First-principles data

crystal; symmetry; case; experimental value; theory; remark; result
SnS; Pnma, no. 62; (010) facet, t_film = 6.0 Å; bulk SnS (alpha-SnS, orthorhombic Pnma): band gap 1.05 eV; HSE03; -; theoretical energy gap 0.94 eV
MgZn5O6; R3; neutral O vacancy (site 4 of 4), 24-atom cell, from the pure elements; -; GGA-PBEsol; -; formation energy E_f 4.33 eV
Zr3Sn3N8; R-3m, no. 166; -; -; GGA-PBEsol; -; "ρ_calc 6.571 g/cm3; ⟨dNN⟩ 2.121 angstrom; lattice constant a 6.443 angstrom; c 15.64 angstrom; average distance from Zr to its 6 nearest neighbors 2.197 angstrom"
Th2SiGe; Pmc21; (010) surface, 17.6 Å film; -; r²SCAN; -; average DOS within approximately ±0.2 eV of the Fermi level 0.722 states/eV per atom
Zn2SnSiO6; R3, no. 146; -; -; LDA; -; volume 9.5 Å³ per atom
4Hc-TaSe2; P6_3mc, no. 186; 2D form, 3-layer-thick film; TaSe2 (P63/mmc): work function 5.5 eV (film, 4 layers, in-situ ultraviolet photoemission); PBE+D3(BJ); -; work function 5.41 eV
alpha-GaN; -; (10-10) facet, t_film = 8.3 Å; electron affinity 4.06 eV ((10-10) face, scanning tunnelling spectroscopy in vacuum); vdW-DF-cx; -; EA 3.97 eV
NiAs-type CrTe; -; -; volume 21.31 Å³/atom (diffraction); GGA-PBE; -; volume 23.0 Å³ per atom
RhCo; R-3m; (11-20) surface, 5.3 Å film; -; GGA-PBE; -; "average DOS within approximately ±0.2 eV of the Fermi level 1.308 states/eV per atom; spin polarization ratio near the Fermi energy -41.37 %; largest local spin magnetic moment μ_spin 2.030 Bohr magnetons"
Ba3HfPb2O9; P4/mmm, no. 123; -; -; SCAN; doubtful: the average over energy may be far from the value at the Fermi level itself, and can even change the other way; average DOS within approximately ±0.4 eV of the Fermi level 0.224 states/eV per atom
Ba2SrTi3O9; P4mm; neutral Ba vacancy (site 2 of 2), 30-atom cell; -; PBE0; -; theoretical energy gap between occupied and unoccupied states 0.000 eV
HfZrO4; I-4m2, no. 119; (100) facet, t_film = 8.0 Å; -; optB88-vdW; doubtful: it includes the strain energy of another functional's geometry; surface energy per unit area 1.19 J/m2